Simulation summary

Compound	Space group	Case	Theory	Remark	Result	experiment
NbMoN2	Cm	+2% biaxial strain in the (001) plane	revPBE	-	mean density of states in a window of roughly ±0.4 eV centred on EF 0.391 states/eV per atom	-
ScIn2GaO6	R3	-	GGA-PBE	-	theoretical bandgap energy 2.18 eV	-
HfZrNbN3	Imm2	-	r²SCAN	-	mean density of states in a window of roughly ±0.2 eV centred on EF 0.308 states/eV per atom	-
Pb2InNbO6	Amm2	-	r²SCAN	-	E_f -2.00 eV per atom	-
CsLaTi2Se6	P-6m2	-	LAK	doubtful: it includes the strain energy of another functional's geometry	E_f -1.31 eV per atom	-
PbRuSe4	Cmmm	-	MACE-MPA-0 (machine-learned potential)	-	atomic volume 27.4 A^3/atom	-
B1 SiC	-	-	BLYP	-	mean density of states in a window of roughly ±0.2 eV centred on EF 0.149 states/eV per atom	-
ω-WB2	-	-0.5% biaxial strain in the (10-10) plane	PET-MAD-S 1.6 (machine-learned potential)	-	atomic volume 9.1 A^3/atom	unstrained WB2 (P63/mmc): volume 8.91 Å³/atom (diffraction)
WS2	-	two-dimensional crystal	HSE06@PBE	-	theoretical smallest direct gap 2.337 eV	-
Mn3AuZn4	Cmmm	-	GGA-PBEsol	-	atomic volume 13.5 A^3/atom	-
Cs3La3Si2Cl4	Cc	-	r²SCAN	-	E_f -1.45 eV per atom	-
La2ScAlO6	I4/m	+0.8% biaxial strain in the (001) plane	GGA-PBEsol	-	theoretical smallest direct gap 3.539 eV	-
NiAs-type MoN	P63/mmc	-	GGA-PBE	-	mean density of states in a window of roughly ±0.2 eV centred on EF 0.487 states/eV per atom; Fermi-surface average of vF 6.841 10⁵ m/s	-
RuCoZnSi	F-43m	at 6 GPa	PW91	-	DOS(EF) 1.180 states/eV per atom; Fermi-surface average of vF 3.270 10⁵ m/s; spin polarisation of the electronic states near the Fermi level -48.65 %; max. atomic spin moment ms 0.912 μ_B	-
SrCaSn2O6	P4/mmm	-	r²SCAN	-	atomic volume 13.2 A^3/atom	-
Ir9Co2Zn6B5	Pmm2	-	GGA-PBE	-	theoretical k-mesh bandgap (can be wider than the actual bandgap, values under 0.1 eV given as 0) 0.00 eV	-
TiPb2S6	P-3m1	+1.5% biaxial strain in the (0001) plane	PBE0	doubtful: the step to a band edge, which was taken from another method's bands, may not hold here	theoretical smallest direct gap 1.678 eV	-
WReS4	P-6m2	-	PBE+D3(BJ)	-	E_f -0.67 eV per atom	-
HfSSe	P3m1	+1.5% biaxial strain in the (0001) plane	PBE+D3(BJ)	-	theoretical smallest direct gap 1.540 eV	-
HAlO2	Pnnm	-	GGA-PBEsol	doubtful; without LO-TO splitting	highest-frequency Γ mode without LO–TO splitting 1598 cm⁻¹	HAlO2 (boehmite, orthorhombic, Cmc21): highest zone-centre phonon 3290 cm⁻¹ (powder, 300 K, FTIR)
CuGaAl	F-43m	-	GGA-PBEsol	-	atomic volume 15.7 A^3/atom	-
Sr3CrO4F	I4/mcm	-	PBE+U	-	E_f -2.99 eV per atom	-
LiBiZr2O6	C2/m	-	r²SCAN	doubtful	electron band mass 0.86 m_0	-
CuIn4AuSn4	C2	-	SCAN	doubtful: the k-mesh, or the interpolation on it, may be too coarse	mean density of states in a window of roughly ±0.2 eV centred on EF 0.350 states/eV per atom	-
WMoS2Se2	P-6m2	-2.4% biaxial strain in the (0001) plane	rev-vdW-DF2	-	theoretical bandgap energy 0.97 eV	WMoS2Se2 (alloy, P63/mmc): optical gap 1.74 eV (nanostructure, UV-Vis absorbance)
alpha-quartz SiO2	P3121	-	SevenNet-0 (machine-learned potential)	-	bulk modulus K 35 GPa	bulk modulus 37.1 GPa (alpha-quartz, single crystal, ultrasonic)
MgZnGeO4	I212121	+2.4% uniaxial strain along [010], other dimensions held	MACE-MPA-0 (machine-learned potential)	-	ΔE vs. the undeformed cell 2.755 meV per atom; stress along the uniaxial loading direction (positive for tension) 2.972 GPa	-
AuAg9In2	Cmmm	+3.38% shear strain between [001] and [010]	PET-MAD-S 1.6 (machine-learned potential)	-	ΔE vs. the undeformed cell 2.378 meV per atom; shear stress 1.239 GPa	-
WPBr	P-6m2	-	PBE+D3(BJ)	-	atomic volume 17.8 A^3/atom	-
trigonal Se	-	-	rev-vdW-DF2	-	theoretical smallest direct gap 0.517 eV	smallest direct gap 1.95 eV (at an unstated temperature)
Mo4S5Se3	Cm	-3.6% biaxial strain in the (100) plane	GFN1-xTB (tight binding)	doubtful: it relaxed to a cell whose proportions differ from the given one's by over 8%	atomic volume 17.5 A^3/atom	-
LiGaSSe	I212121	-	SevenNet-0 (machine-learned potential)	-	E_f -0.97 eV per atom	-